Q: What does B3LYP give for ferric selenite in P6<sub>3</sub>/m?
A: The lattice parameter a is 8.174 Å and the lattice constant c is 7.465 Å.
As measured, it has a = 7.872, c = 7.326 Å (single crystal, single-crystal X-ray diffraction).